First-principles data

When Ti6RhPd in Pm-3, no. 200 is calculated with MACE-MPA-0 (machine-learned potential), the longitudinal speed of sound in a polycrystal is 5.407 km/s, the transverse speed of sound in a polycrystal is 2.307 km/s and the elastic Debye temperature is 309.2 K. When HfFeIr6 in Fm-3m, no. 225 is calculated with SevenNet-0 (machine-learned potential) (remark: not the ground state), the longitudinal speed of sound in a polycrystal is 4.588 km/s, the transverse speed of sound in a polycrystal is 1.997 km/s and the elastic Debye temperature is 273.7 K. When CsBi2 in Fd-3m, no. 227 (at the lattice parameters of RbBi2) is calculated with MACE-MPA-0 (machine-learned potential), the longitudinal speed of sound in a polycrystal is 2.579 km/s, the transverse speed of sound in a polycrystal is 1.261 km/s and the elastic Debye temperature is 125.3 K. When unstrained CsBi2 (Fd-3m) is measured, the Debye temperature is 123 K (single crystal, calorimetric, low-temperature specific heat). We ran PBEsol on CuSn2 in Fm-3m, no. 225 (at the lattice parameters of IrSn2) and found that its longitudinal speed of sound in a polycrystal is 3.553 km/s, its transverse speed of sound in a polycrystal is 1.282 km/s and its elastic Debye temperature is 156.3 K. When Ti4MoGeSi2 in Cmcm, no. 63 is calculated with PBEsol, the longitudinal speed of sound in a polycrystal is 6.585 km/s, the transverse speed of sound in a polycrystal is 3.435 km/s and the elastic Debye temperature is 467.6 K. We ran r²SCAN on Al5InNP3As2 in Pm, no. 6 and found that its longitudinal speed of sound in a polycrystal is 6.404 km/s, its transverse speed of sound in a polycrystal is 3.462 km/s and its elastic Debye temperature is 423.1 K. We ran r²SCAN on Ba2AuN in R3m, no. 160 and found that its longitudinal speed of sound in a polycrystal is 2.910 km/s, its transverse speed of sound in a polycrystal is 1.486 km/s and its elastic Debye temperature is 163.1 K. We ran PET-OMat-S (machine-learned potential) on Ba2SrFeO6 in Fm-3m, no. 225 and found that its longitudinal speed of sound in a polycrystal is 5.295 km/s, its transverse speed of sound in a polycrystal is 2.779 km/s and its elastic Debye temperature is 371.3 K. We ran PET-OMat-S (machine-learned potential) on ZrAuCuIn in F-43m, no. 216 and found that its longitudinal speed of sound in a polycrystal is 3.878 km/s, its transverse speed of sound in a polycrystal is 1.722 km/s and its elastic Debye temperature is 219.3 K. When Mg2Cu in Fm-3m, no. 225 is calculated with CHGNet 0.3.0 (machine-learned potential), the longitudinal speed of sound in a polycrystal is 4.282 km/s, the transverse speed of sound in a polycrystal is 1.956 km/s and the elastic Debye temperature is 240.8 K. When LaPd5 in F-43m, no. 216 is calculated with SevenNet-0 (machine-learned potential), the longitudinal speed of sound in a polycrystal is 3.920 km/s, the transverse speed of sound in a polycrystal is 1.734 km/s and the elastic Debye temperature is 220.6 K. When Al3SiCP2N in P1 is calculated with MACE-MPA-0 (machine-learned potential), the longitudinal speed of sound in a polycrystal is 8.069 km/s, the transverse speed of sound in a polycrystal is 4.347 km/s and the elastic Debye temperature is 586.0 K.